First-principles data

Compound & Symmetry & System & Method & Remark & Valence band maximum below the vacuum level [eV] & measured \\
\hline
rock-salt potassium fluoride (110) surface & - & 20.6 Å thick & PBE+D3(BJ) & - & 5.61 & KF (Fm-3m): ionisation energy 10.44 eV (photoelectric threshold) \\
Hg1 P4 (010) surface & No. 14 & 13.0 Å thick & r2SCAN+rVV10 & - & 5.07 & - \\
SnBiSbTe4 & R3m & sheet, 1 layer & HSEsol & doubtful & 5.30 & - \\
Ge2 Sc2 Se2 Te3 (010) surface & No. 8 & 8.5 Å thick & PBEsol & - & 4.74 & - \\
tungsten disulphide & No. 194 & nanosheet, 3 monolayers & PBE+D3(BJ) & - & 5.14 & WS2 (R3m): ionisation energy 5.74 eV (film, 1 layer) \\
As2 Ca1 Cd2 (11-20) surface & No. 164 & 6.7 Å thick & PBE+D3 & - & 4.41 & - \\
Al2 Ga1 P3 (010) surface & No. 44 & 11.6 Å thick & PBEsol & - & 5.55 & - \\
magnesium germanium nitride (11-20) surface & No. 156 & 6.5 Å thick & HSE06 & - & 5.88 & - \\
rock-salt strontia (110) surface & No. 225 & 7.2 Å thick & HSE06 & - & 4.05 & - \\
Hg4ZnSe5 & R3m & (11-20) surface, 8.5 Å film & PBE & - & 5.34 & - \\
SnPb3Se2Te2 & C2/m & (100) surface, 14.4 Å film & vdW-DF-C09 & - & 3.93 & - \\
Br1 Li1 O4 & - & Cl on the Br site in a sheet, 1 out of 4 & PBEsol & - & 8.18 & - \\
BiInSb2Te6 & Cm & sheet, 1 layer & LDA & doubtful & 5.20 & - \\
theta-aluminium oxide (100) surface & - & 11.6 Å thick & r2SCAN+D3(BJ)-ATM & - & 7.24 & - \\
Ga1 In2 N4 Y1 (010) surface & No. 8 & 3.6 Å thick & HSE06@PBE & - & 4.98 & - \\
MoSeTe & P3m1 & sheet, 1 layer & rVV10 & doubtful & 5.62 & - \\
Ga2SeS & P3m1 & sheet, 3 layers & LDA & doubtful & 6.00 & - \\
stannous sulfate & No. 62 & nanosheet, 2 monolayers & HSE06@PBE & - & 8.84 & - \\
Hf1 O4 Sn1 (010) surface & No. 65 & 10.2 Å thick & LDA & - & 7.19 & - \\
W3SeS5 & - & sheet & LDA & doubtful & 5.69 & - \\
Li2 Nb1 O6 Ta1 (11-20) surface & No. 148 & 5.2 Å thick & revPBE & doubtful: the cells may differ in a second way, such as a distortion that only some of them made, so their differences needn't come from the stated change & 6.36 & - \\
molybdenum(IV) sulfide & - & nanosheet & PBEsol & - & 5.97 & - \\
InAlN2 & Pna21 & (100) surface, 5.8 Å film & PBE & - & 5.34 & - \\
Al2 As1 Ga3 Sb4 (100) surface & No. 44 & 8.6 Å thick & r2SCAN & - & 4.92 & - \\
calcium molybdate (001) surface & No. 88 & 11.1 Å thick & LDA & - & 7.63 & - \\
ordered Sc0.8In0.2N (010) surface & No. 71 & 6.8 Å thick & r2SCAN & - & 3.92 & - \\
Pb7S6Se & C2/m & (110) surface, 8.3 Å film & PBEsol & - & 4.74 & - \\
beta-gallia (100) surface & - & 17.9 Å thick & PBEsol & - & 7.07 & - \\
β-gallium(II) sulfide & No. 194 & nanosheet, 4 monolayers & PBEsol+D3 & - & 5.71 & GaS (P63/mmc): ionisation energy 6.5 eV (ultraviolet photoemission in ultrahigh vacuum) \\
B3 zinc(II) oxide (110) surface & - & 9.8 Å thick & PBE & - & 5.99 & ZnO (P63mc): ionisation energy 7.82 eV (photoemission threshold) \\
calcium acetylide-I (110) surface & No. 139 & 8.1 Å thick & r2SCAN & - & 5.15 & - \\
ordered In0.5Ga0.5Sb (100) surface & No. 31 & 4.4 Å thick & HSE06 & - & 5.42 & - \\